First-principles data

When La₂MnCo₃As₄ (space group P4̄m2, tetragonal) is calculated with r2SCAN, the cell volume per atom is 17.6 Å3/atom.

When Sr₂CaMg (space group Imm2, orthorhombic) is calculated with r2SCAN, the cell volume per atom is 43.7 Å3/atom.

When C₁₈H₁₆ (space group P2₁/c, monoclinic) is calculated with r²SCAN+rVV10, the cell volume per atom is 9.1 Å3/atom. Experiment gives C18H16 (P21/c) a volume of 9.27 Å³/atom (291 K, diffraction).

When Ce₄Y₁₁S₂₂ (space group C2/m, monoclinic) is calculated with r2SCAN, the cell volume per atom is 24.1 Å3/atom.